Relaxed structures from a DFT study of Sr on Mg's site in MgAl2O4 (Fd-3m)

They can include metastable forms and reference structures, such as a clean host or a free molecule. Learned potentials proposed many of the starting structures, and made any amorphous part.

A periodic cell (Al24Mg11O48Sr), relaxed in DD-RSH-CAM:
84
Lattice="-8.0847 -4.0424 4.0424 -4.0424 4.0424 8.0847 -4.0424 8.0847 -4.0424" pbc="T T T"
Al -4.078 6.029 -1.989
Al -6.111 8.05 -1.985
O -6.008 6.133 -1.876
O -9.853 3.799 -0.259
O -4.191 6.129 -0.062
O -6.008 7.936 -0.065
Al -2.064 2.057 -0.036
Al -8.04 3.999 -0.035
Al -6.083 6.045 0.017
O -3.938 1.908 0.11
O -6.177 4.134 0.125
O -7.992 5.925 0.131
Mg -7.043 1.008 0.992
Sr -11.116 5.037 1.007
Mg -7.083 9.101 1.005
O -3.938 0.114 1.903
O -10.232 1.94 1.89
O -2.132 1.902 1.901
O -7.978 4.147 1.908
O -6.18 5.932 1.926
Al -10.116 0.029 2.006
Al -4.042 2.023 2.022
Al -6.07 4.03 2.029
O -8.219 -0.058 2.083
O -5.947 2.128 2.14
O -4.16 3.917 2.144
Al -8.046 6.086 2.058
Al -10.071 8.121 2.051
O -8.156 8.019 2.161
O -12.382 3.799 2.27
O -9.862 6.303 2.26
Mg -5.044 -1.016 3.031
Mg -9.089 3.015 3.033
Mg -5.06 7.08 3.029
O -8.327 -1.773 3.795
O -10.038 -0.059 3.903
O -4.158 2.133 3.927
O -5.948 3.918 3.932
Al -8.113 0.042 4.009
Al -6.058 2.013 4.039
Al -4.047 4.039 4.042
O -8.152 6.202 3.971
O -9.961 8.019 3.967
Al -8.073 8.109 4.049
Al -12.157 4 4.083
O -10.214 4.147 4.144
O -11.991 5.925 4.13
Al -10.064 6.087 4.077
O -6.173 8.215 4.146
O -6.178 0.103 4.159
O -7.964 1.909 4.158
O -7.96 10.027 4.162
Mg -7.072 5.04 5.05
Mg -11.118 9.101 5.039
Mg -11.13 1.008 5.079
O -7.962 0.103 5.945
O -6.175 1.91 5.947
O -11.998 4.134 5.946
O -3.921 4.162 5.95
O -10.196 5.932 5.942
O -7.976 8.216 5.949
Al -12.105 6.045 6.039
Al -14.108 8.05 6.011
Al -8.083 2.014 6.064
Al -10.094 4.03 6.052
O -13.998 6.133 6.114
O -5.993 6.209 6.129
O -12.187 7.937 6.115
O -9.982 2.128 6.176
O -8.19 3.918 6.174
Mg -9.091 -1.016 7.078
Mg -5.057 3.032 7.066
Mg -9.093 7.08 7.062
O -12.185 6.129 7.931
O -8.195 2.133 7.964
O -9.978 3.917 7.962
Al -14.112 6.03 8.044
Al -10.101 2.023 8.08
Al -8.081 4.039 8.076
O -10.219 0.114 8.184
O -12.012 1.908 8.185
O -6.173 4.162 8.201
O -10.221 1.902 9.99
Al -12.158 2.058 10.058

A periodic cell (Al24Mg11O48Sr, charge +1, net moment 1 μB), relaxed in DD-RSH-CAM with forces of up to 0.23 eV/Å left:
84
Lattice="-8.0847 -4.0424 4.0424 -4.0424 4.0424 8.0847 -4.0424 8.0847 -4.0424" pbc="T T T"
Al -4.07 6.03 -1.989
Al -6.108 8.04 -1.978
O -5.994 6.14 -1.881
O -9.869 3.812 -0.236
O -4.186 6.136 -0.071
O -5.996 7.941 -0.078
Al -2.188 2.045 0.031
Al -8.04 4.007 -0.026
Al -6.081 6.046 0.018
O -3.985 1.905 0.119
O -6.176 4.139 0.128
O -7.992 5.93 0.13
Mg -7.04 1.016 0.984
Sr -11.159 5.101 0.965
Mg -7.073 9.09 1.013
O -3.938 0.114 1.902
O -10.218 1.932 1.903
O -2.134 1.907 1.896
O -7.971 4.152 1.911
O -6.173 5.934 1.923
Al -10.106 0.058 2.016
Al -4.071 2.011 2.043
Al -6.073 4.034 2.028
O -8.199 -0.079 2.101
O -4.159 3.902 2.14
Al -8.038 6.081 2.058
Al -10.065 8.11 2.057
O -5.956 2.123 2.156
O -8.159 8.009 2.162
O -12.357 3.813 2.252
O -9.864 6.279 2.258
Mg -5.031 -1.014 3.028
Mg -9.094 3.047 3.028
Mg -5.065 7.094 3.005
O -8.411 -1.791 3.711
O -10.021 -0.079 3.923
O -4.159 2.119 3.935
O -5.934 3.923 3.941
Al -8.115 0.134 4.007
Al -6.054 2.023 4.046
Al -4.039 4.02 4.026
O -8.14 6.2 3.982
O -9.96 8.009 3.963
O -6.21 0.076 4.149
Al -12.148 4.007 4.081
O -11.991 5.93 4.129
Al -10.064 6.081 4.084
Al -8.068 8.104 4.054
O -7.963 1.941 4.159
O -10.211 4.152 4.151
O -6.16 8.202 4.168
O -7.955 10.021 4.167
Mg -11.108 9.09 5.049
Mg -11.138 1.016 5.082
Mg -7.063 5.031 5.059
O -7.973 0.076 5.912
O -6.178 1.898 5.944
O -11.994 4.139 5.945
O -3.922 4.177 5.943
O -10.199 5.934 5.948
Al -10.094 4.034 6.049
Al -12.104 6.045 6.041
Al -14.1 8.04 6.013
O -7.954 8.203 5.961
Al -8.076 2.023 6.068
O -14.002 6.14 6.127
O -12.199 7.941 6.125
O -9.966 2.123 6.166
O -8.181 3.923 6.187
O -5.916 6.206 6.206
Mg -9.094 -1.014 7.091
Mg -5.056 3.024 7.066
Mg -9.117 7.094 7.056
O -12.193 6.136 7.936
O -8.187 2.119 7.963
O -9.982 3.902 7.963
O -12.003 1.905 8.137
Al -10.079 2.011 8.051
Al -8.096 4.02 8.083
Al -14.111 6.029 8.051
O -10.219 0.114 8.183
O -6.179 4.177 8.2
Al -12.091 2.045 9.934
O -10.226 1.907 9.989

A periodic cell (Al24Mg11O48Sr, charge +2), relaxed in DD-RSH-CAM:
84
Lattice="-8.0847 -4.0424 4.0424 -4.0424 4.0424 8.0847 -4.0424 8.0847 -4.0424" pbc="T T T"
Al -4.074 6.021 -2.038
O -5.999 6.118 -1.918
O -9.944 3.825 -0.2
O -4.181 6.112 -0.12
O -5.99 7.912 -0.102
Al -2.025 2.032 -0.026
Al -8.086 3.992 -0.021
Al -6.056 6.035 -0.038
O -3.913 1.906 0.115
O -6.213 4.152 0.122
O -8.042 5.953 0.178
Mg -7.053 0.995 0.996
Mg -7.071 9.098 0.966
Sr -10.88 5.26 1.219
O -3.908 0.118 1.893
O -10.257 1.888 1.863
O -2.098 1.906 1.905
O -8.051 4.227 1.913
O -6.086 5.936 1.898
Al -2.027 -0.012 2.01
Al -4.006 2.024 2.008
Al -6.008 4.03 1.995
Al -7.835 6.086 2.045
O -8.215 -0.09 2.087
O -5.951 2.155 2.098
O -4.133 3.915 2.122
O -8.22 7.945 2.103
O -12.318 3.83 2.186
O -10.273 6.901 2.854
Mg -5.023 -0.999 2.981
Mg -9.097 2.972 2.988
Mg -4.99 7.05 3.06
O -8.26 -1.829 3.85
O -10.03 -0.082 3.881
O -4.172 2.132 3.906
O -5.944 3.959 3.878
O -8.219 6.149 3.899
O -10.017 7.91 3.858
Al -8.144 0.043 3.974
Al -6.074 2.101 3.954
Al -4.018 4.038 4.031
Al -7.992 8.065 4.019
O -6.172 0.105 4.107
O -7.95 1.93 4.106
Al -12.184 3.967 4.069
O -10.224 4.103 4.115
O -6.17 8.164 4.121
O -8.011 9.931 4.117
O -12.024 5.868 4.216
Al -10.069 5.857 4.305
Mg -11.114 1 5.052
Mg -7.059 5.024 5.054
Mg -11.228 9.129 5.086
O -7.977 0.192 5.879
Al -6.025 0.279 5.866
O -6.161 2.022 5.892
O -3.916 4.153 5.928
O -8.013 8.161 5.891
Al -8.119 2.053 6.025
O -11.988 4.099 5.959
O -10.204 5.89 6.046
Al -14.147 8.045 6.04
Al -6.07 8.067 6.04
Al -10.126 3.965 6.146
Al -12.167 6.009 6.086
O -5.968 6.181 6.136
O -9.997 2.119 6.176
O -8.225 3.929 6.161
O -14.037 6.117 6.155
O -12.217 7.918 6.159
Mg -9.055 -1.002 7.077
Mg -5.02 3.083 7.083
Mg -9.079 7.08 7.116
O -8.183 2.131 7.935
O -9.975 3.891 7.998
O -12.233 6.131 7.968
Al -10.086 1.993 8.1
Al -8.069 4.045 8.075
Al -14.146 6.028 8.054
O -10.191 0.094 8.196
O -11.977 1.888 8.202
O -6.177 4.16 8.187
O -10.192 1.882 10
Al -12.13 2.026 10.084
